Computed values

At the PBEsol level, In2GaN3 (Imm2) shows a cell volume per atom of 14.0 A^3/atom. At the PET-OMAD-S (machine-learned potential) level, Ti3VSi2Ge2 (Pmmm) (at 4 GPa) shows a cell volume per atom of 14.1 A^3/atom. According to PBE+D3(BJ), VTeClBr (Imm2) has a cell volume per atom of 24.8 A^3/atom. Experiment gives CdF2 (Fm-3m) a volume of 13.03 Å³/atom (diffraction). At the r2SCAN level, fluorite CdF2 (Fm-3m) shows a cell volume per atom of 13.0 A^3/atom.